First-principles data

As measured, IrS2 (Pnma) has a volume of 16.54 Å³/atom (diffraction). Calculations on IrS2 (space group Pnma) with DFT (LDA) yield an average volume per atom of 16.2 Å³ per atom.
In experiments on Bi2S3 (Pnma), the volume is 25.11 Å³/atom (diffraction). Calculations on bismuthinite (Bi2S3) with r2SCANh yield an average volume per atom of 25.9 Å³ per atom.
When Ba6SbB3S12 (P21/c) is measured, the volume is 25.59 Å³/atom (293 K, diffraction). Calculations on Ba6SbB3S12 (space group P21/c) with HSEsol yield an average volume per atom of 24.9 Å³ per atom.
As measured, BPO4 (I-4) has a volume of 10.38 Å³/atom (diffraction). Calculations on cristobalite-type BPO4 (space group I-4) with r2SCAN+D4 yield an average volume per atom of 10.3 Å³ per atom.
With rev-vdW-DF2, we obtain for Tl2CdSnSe4 (space group I-42m) an average volume per atom of 28.2 Å³ per atom.
Experimentally, TbFeO3 (Pnma) has a volume of 11.39 Å³/atom (diffraction). Calculations on orthoferrite TbFeO3 with HSEsol yield an average volume per atom of 11.0 Å³ per atom.
In the lab, Ag1 Au1 Te4 (P2/c) shows a volume of 27.76 Å³/atom (diffraction). Calculations on Ag1 Au1 Te4 (space group P2/c, monoclinic) with MS2 yield an average volume per atom of 27.2 Å³ per atom.
Experimentally, SrSO4 (Pnma) has a volume of 12.78 Å³/atom (diffraction). With DFT-HSE06, we obtain for celestine (SrSO4) (space group Pnma) an average volume per atom of 13.1 Å³ per atom.